crystal; space group; case; theory; result; lab value
Pt3NiSi4; No. 6; (001) in-plane biaxial strain of +1.2%; DFT (PBE); "a-axis length 5.569 angstrom; length of lattice vector b 3.614 angstrom; c 5.873 angstrom; density ρ 10.63 g/cm³; average nearest-neighbor distance ⟨d_NN⟩ 2.393 angstrom; distance from nickel to the closest atom in its first coordination shell 2.368 angstrom"; -
IrPtSi4; P4/mmm; -; DFT (PBE); "a-axis length 4.079 angstrom; c 5.746 angstrom; density ρ 8.679 g/cm³; average nearest-neighbor distance ⟨d_NN⟩ 2.483 angstrom; distance from silicon to the closest atom in its first coordination shell 2.477 angstrom; longest Si–neighbour distance in the first coordination sphere 2.936 angstrom"; -
CoTa2; No. 140; (001) in-plane biaxial strain of -2%; DFT (PBE); "a-axis length 6.003 angstrom; c 5.055 angstrom; density ρ 15.34 g/cm³; average nearest-neighbor distance ⟨d_NN⟩ 2.564 angstrom; distance from cobalt to the closest atom in its first coordination shell 2.528 angstrom; longest Co–neighbour distance in the first coordination sphere 2.583 angstrom"; unstrained CoTa2 (I4/mcm): a = 6.116, c = 4.969 Å (diffraction)
Fe; I4/mmm; -; DFT (PBE); "a-axis length 2.423 angstrom; density ρ 8.472 g/cm³; average nearest-neighbor distance ⟨d_NN⟩ 2.423 angstrom"; Fe (cubic): density = 7.87 g/cm³
Hf2Ba2O5S; No. 139; [110] axis strained uniaxially by -2.25%; DFT (PBE); "a-axis length 5.911 angstrom; c 9.300 angstrom; density ρ 7.604 g/cm³; average nearest-neighbor distance ⟨d_NN⟩ 2.309 angstrom; distance from oxygen to the closest atom in its first coordination shell 2.066 angstrom; longest O–neighbour distance in the first coordination sphere 2.136 angstrom"; -
V4Co7Ge6; Im-3m; -; DFT (PBE); a-axis length 7.573 angstrom; -
InPtCe; No. 189; (0001) in-plane biaxial strain of +0.5%; DFT-LDA; "a-axis length 7.446 angstrom; c 4.008 angstrom; density ρ 11.65 g/cm³; average nearest-neighbor distance ⟨d_NN⟩ 2.853 angstrom; distance from platinum to the closest atom in its first coordination shell 2.745 angstrom; longest Pt–neighbour distance in the first coordination sphere 3.071 angstrom"; unstrained InPtCe (P-62m): a = 7.653, c = 4.068 Å
AlGaAs2; No. 8; (100) in-plane biaxial strain of -1.6%; DFT (PBEsol); "a-axis length 14.95 angstrom; length of lattice vector b 3.951 angstrom; c 6.828 angstrom; density ρ 4.563 g/cm³; average nearest-neighbor distance ⟨d_NN⟩ 2.434 angstrom; distance from aluminum to the closest atom in its first coordination shell 2.432 angstrom"; -
spinel Ni2CoS4; -; P = 4 GPa; DFT (PBEsol); "a-axis length 9.160 angstrom; density ρ 5.264 g/cm³; average nearest-neighbor distance ⟨d_NN⟩ 2.125 angstrom; distance from cobalt to the closest atom in its first coordination shell 2.080 angstrom; longest Co–neighbour distance in the first coordination sphere 2.080 angstrom; volume change -2.590 %"; Ni2CoS4 (spinel, Fd-3m) at ambient pressure: a = 9.418 Å
GdHo2AlO6; Cmc21; -; PBE+U; "a-axis length 8.856 angstrom; length of lattice vector b 11.18 angstrom; c 5.407 angstrom"; -
AuBa2SbS4; No. 47; P = 0.5 GPa; DFT (PBEsol); "a-axis length 4.154 angstrom; length of lattice vector b 5.403 angstrom; c 9.742 angstrom; density ρ 5.480 g/cm³; average nearest-neighbor distance ⟨d_NN⟩ 2.734 angstrom; distance from barium to the closest atom in its first coordination shell 2.860 angstrom"; -
ZrHfS4; No. 164; (0001) in-plane biaxial strain of +1.5%; PBE+D3(BJ); "a-axis length 3.670 angstrom; c 11.40 angstrom; density ρ 4.969 g/cm³; average nearest-neighbor distance ⟨d_NN⟩ 2.558 angstrom; distance from zirconium to the closest atom in its first coordination shell 2.564 angstrom; longest Zr–neighbour distance in the first coordination sphere 2.564 angstrom"; -
Cr4AlCuS8; No. 216; -; DFT (PBEsol); "a-axis length 9.828 angstrom; density ρ 3.884 g/cm³; average nearest-neighbor distance ⟨d_NN⟩ 2.293 angstrom; distance from aluminum to the closest atom in its first coordination shell 2.277 angstrom; longest Al–neighbour distance in the first coordination sphere 2.277 angstrom"; a = 9.941 Å (300 K, synchrotron powder XRD)
BiSb3Se6; R3m; -; PBE+D3(BJ); "a-axis length 4.054 angstrom; c 56.28 angstrom; density ρ 6.516 g/cm³; average nearest-neighbor distance ⟨d_NN⟩ 2.850 angstrom; distance from antimony to the closest atom in its first coordination shell 2.804 angstrom; longest Sb–neighbour distance in the first coordination sphere 2.982 angstrom"; -
CdAg7; No. 65; -; DFT (PBEsol); "a-axis length 5.746 angstrom; length of lattice vector b 8.199 angstrom; c 5.766 angstrom; density ρ 10.61 g/cm³; average nearest-neighbor distance ⟨d_NN⟩ 2.865 angstrom; distance from silver to the closest atom in its first coordination shell 2.858 angstrom"; -
LuYLa2O6; No. 156; P3m1 configuration, 20% heteroatomic pairs; DFT (PBE); "a-axis length 3.794 angstrom; c 11.94 angstrom; density ρ 7.114 g/cm³; average nearest-neighbor distance ⟨d_NN⟩ 2.337 angstrom"; -
PdCuAuIn; F-43m; at 5 GPa; DFT (PBEsol); "a-axis length 6.264 angstrom; density ρ 13.02 g/cm³; average nearest-neighbor distance ⟨d_NN⟩ 2.712 angstrom; In-site bond length averaged over the 8 nearest neighbours 2.712 angstrom"; -
WTe2; -; sheet; DFT (PBEsol); "a-axis length 3.445 angstrom; length of lattice vector b 6.245 angstrom; average nearest-neighbor distance ⟨d_NN⟩ 2.741 angstrom; thickness between the outermost atoms 4.193 angstrom"; -
Al2NiTa; No. 119; [110] axis strained uniaxially by +1%; DFT-LDA; "a-axis length 3.762 angstrom; c 7.937 angstrom; density ρ 8.680 g/cm³; average nearest-neighbor distance ⟨d_NN⟩ 2.648 angstrom; distance from nickel to the closest atom in its first coordination shell 2.648 angstrom; longest Ni–neighbour distance in the first coordination sphere 2.734 angstrom"; -
In2Ga2SeTe3; Fmm2; -; DFT (PBE); "a-axis length 6.713 angstrom; length of lattice vector b 11.96 angstrom; c 12.08 angstrom; density ρ 5.689 g/cm³; average nearest-neighbor distance ⟨d_NN⟩ 2.770 angstrom; distance from tellurium to the closest atom in its first coordination shell 2.681 angstrom"; -
2H-molybdenum ditelluride; No. 194; (0001) in-plane biaxial strain of +1.5%; rev-vdW-DF2; "a-axis length 3.587 angstrom; c 13.95 angstrom; density ρ 7.501 g/cm³; average nearest-neighbor distance ⟨d_NN⟩ 2.742 angstrom; distance from molybdenum to the closest atom in its first coordination shell 2.742 angstrom; longest Mo–neighbour distance in the first coordination sphere 2.742 angstrom"; "unstrained MoTe2 (2H, P63/mmc): a = 3.519, c = 13.964 Å (slightly Te-deficient, MoTe2-x with x 0.01-0.1); unstrained MoTe2 (hexagonal, P63/mmc): density = 7.7 g/cm³ (298 K)"
AgCu2Sb; F-43m; -; r2SCAN meta-GGA; "a-axis length 6.428 angstrom; density ρ 8.921 g/cm³; average nearest-neighbor distance ⟨d_NN⟩ 2.783 angstrom; distance from silver to the closest atom in its first coordination shell 2.783 angstrom; longest Ag–neighbour distance in the first coordination sphere 2.783 angstrom"; -
Al8Ni4Co3Rh; No. 123; [001] axis strained uniaxially by -1.2%; DFT-LDA; "a-axis length 2.845 angstrom; c 22.50 angstrom; density ρ 6.660 g/cm³; average nearest-neighbor distance ⟨d_NN⟩ 2.445 angstrom; distance from nickel to the closest atom in its first coordination shell 2.448 angstrom; longest Ni–neighbour distance in the first coordination sphere 2.845 angstrom"; -
Fe3CoPtNi; P4mm; -; DFT (PBEsol); "a-axis length 2.641 angstrom; c 10.12 angstrom; density ρ 11.29 g/cm³; average nearest-neighbor distance ⟨d_NN⟩ 2.473 angstrom; distance from nickel to the closest atom in its first coordination shell 2.466 angstrom; longest Ni–neighbour distance in the first coordination sphere 2.641 angstrom"; -
AlScIn2N4; No. 8; [100] axis strained uniaxially by -1%; r2SCAN meta-GGA; "a-axis length 12.34 angstrom; length of lattice vector b 3.421 angstrom; c 5.924 angstrom; density ρ 5.351 g/cm³; average nearest-neighbor distance ⟨d_NN⟩ 2.008 angstrom; distance from scandium to the closest atom in its first coordination shell 2.049 angstrom"; -
Pt2ThSi2; No. 129; (001) in-plane biaxial strain of -3%; r2SCAN meta-GGA; "a-axis length 4.148 angstrom; c 10.19 angstrom; density ρ 12.86 g/cm³; average nearest-neighbor distance ⟨d_NN⟩ 2.592 angstrom; distance from thorium to the closest atom in its first coordination shell 3.156 angstrom; longest Th–neighbour distance in the first coordination sphere 3.896 angstrom"; unstrained Pt2ThSi2 (P4/nmm): a = 4.255, c = 9.784 Å (diffraction)
Fe2SeTe; No. 129; [110] axis strained uniaxially by +3%; PBE+D3(BJ); "a-axis length 3.598 angstrom; c 11.81 angstrom; density ρ 6.917 g/cm³; average nearest-neighbor distance ⟨d_NN⟩ 2.434 angstrom; distance from iron to the closest atom in its first coordination shell 2.391 angstrom; longest Fe–neighbour distance in the first coordination sphere 2.586 angstrom"; -
CdZrNi2In; Cmmm; -; DFT (PBEsol); "a-axis length 9.520 angstrom; length of lattice vector b 9.849 angstrom; c 3.543 angstrom; density ρ 8.716 g/cm³; average nearest-neighbor distance ⟨d_NN⟩ 2.572 angstrom; distance from cadmium to the closest atom in its first coordination shell 2.699 angstrom"; -
TiHfSi2C4; No. 156; (0001) in-plane biaxial strain of +1.5%; DFT (PBE); "a-axis length 3.305 angstrom; c 10.88 angstrom; density ρ 5.331 g/cm³; average nearest-neighbor distance ⟨d_NN⟩ 1.971 angstrom; distance from silicon to the closest atom in its first coordination shell 1.904 angstrom; longest Si–neighbour distance in the first coordination sphere 1.995 angstrom"; -
SnMgO2; No. 11; [010] axis strained uniaxially by +0.5%; DFT (PBEsol); "a-axis length 4.977 angstrom; length of lattice vector b 3.526 angstrom; c 7.457 angstrom; density ρ 4.563 g/cm³; average nearest-neighbor distance ⟨d_NN⟩ 2.035 angstrom; distance from magnesium to the closest atom in its first coordination shell 1.994 angstrom"; -
GaIn2P3; No. 156; (0001) in-plane biaxial strain of +2%; DFT (PBE); "a-axis length 4.188 angstrom; c 9.980 angstrom; density ρ 4.298 g/cm³; average nearest-neighbor distance ⟨d_NN⟩ 2.499 angstrom; distance from gallium to the closest atom in its first coordination shell 2.384 angstrom; longest Ga–neighbour distance in the first coordination sphere 2.517 angstrom"; -
silver indium telluride; No. 115; P = 1 GPa; DFT (PBE); "a-axis length 4.554 angstrom; c 6.533 angstrom; density ρ 5.858 g/cm³; average nearest-neighbor distance ⟨d_NN⟩ 2.785 angstrom; distance from indium to the closest atom in its first coordination shell 2.838 angstrom; longest In–neighbour distance in the first coordination sphere 2.838 angstrom"; AgInTe2 (chalcopyrite, I-42d) at ambient pressure: density = 6.12 g/cm³ (X-ray)